DFT results

According to r2SCAN meta-GGA, BaSrBi3Sb3 (P-4m2) has a DOS near EF (about ±0.4 eV) of 0.551 states/eV per atom.

According to RPBE+D3, oxygen incorporated on the nitrogen sublattice (O_N) in calcium nitride hydride (P-3m1) (1/9 substitution) has a calculated widest band gap in the vicinity of the Fermi level of 1.586 eV and a calculated ε(lowest unoccupied) − ε(highest occupied) of 0.000 eV.

At the PBE+D3(BJ) level, a sheet of WMoTe4 (Cm) (2 layers) shows a cleavage energy of 0.61 J/m².

According to r2SCAN+D4, LaBC (I4mm) has a DOS near EF (about ±0.4 eV) of 0.385 states/eV per atom.

According to SevenNet-0 (machine-learned potential), Mn3Ga (P63/mmc) has a volume per atom of 12.0 Å^3/atom.

At the PBE+D3(BJ) level, TiPBr (Pmmn) shows a volume per atom of 21.4 Å^3/atom.

According to SevenNet-l3i5 (machine-learned potential), VTaO4 (Pmn21) has a volume per atom of 11.6 Å^3/atom.

According to rev-vdW-DF2, a 2D form of orthorhombic germanium monosulfide (layer count 2) has a calculated min. direct gap of 1.403 eV. In experiments on bulk GeS (Pnma), the smallest direct gap is 1.59 eV (single crystal, 295 K, photoreflectance).

According to PBE+D3, Te (C2) has a volume per atom of 33.7 Å^3/atom. In the lab, Te (P3121) shows a volume of 33.99 Å³/atom (diffraction).

According to DFT (PBE), RuCoNiGe6 (P3m1) has a volume per atom of 16.1 Å^3/atom.

At the BLYP level, ordered Ga0.5Al0.5N (P4/mmm) shows a calculated min. direct gap of 2.247 eV.

According to r2SCAN meta-GGA, a neutral thallium vacancy defect (v_Tl) in YbTlSSe (R3m) (28-atom supercell, referenced to the pure elements) (remark: doubtful: it includes the strain energy of another functional's geometry) has a formation energy E_f of 1.50 eV.

According to AM05, the (100) surface of HfTiN (Pmn21) (4.7 Å slab) (remark: doubtful: it includes the strain energy of another functional's geometry) has an E_surf of 2.74 J/m².

At the r2SCAN+D3(BJ) level, ordered MoS1.5Se0.5 (P-3m1) shows a cell parameter a of 3.201 Å and a unit cell dimension c of 25.00 Å.

According to DFT (PBEsol), a neutral germanium vacancy defect (v_Ge) in ordered Sn0.75Ge0.25Te (R3m) (32-atom supercell, referenced to the pure elements) has a formation energy E_f of 0.46 eV.

At the HSE06@PBE level, cubic antiperovskite Na3OCl shows a calculated widest band gap in the vicinity of the Fermi level of 3.725 eV and a calculated ε(lowest unoccupied) − ε(highest occupied) of 3.725 eV.